| crystal | space group | case | theory | result | lab value |
|---|---|---|---|---|---|
| orthorhombic ZrVMn | Imma | - | MACE-MPA-0 (machine-learned potential) | lowest optical phonon at the zone centre (negative if imaginary) 137.1 cm⁻¹ | - |
| Cs3Bi7Se12 | Cm | -1% uniaxial strain along [100] | PBEsol | volume 32.4 Å³/atom | unstrained Cs3Bi7Se12 (Cm): volume = 33.29 Å³/atom (293 K, diffraction) |
| Li4GeCO6 | C2 | - | PBEsol | volume 9.8 Å³/atom | - |
| tetragonal CoCdIn4 | I4/mcm | - | PBE | net moment 0.00 μB/atom | - |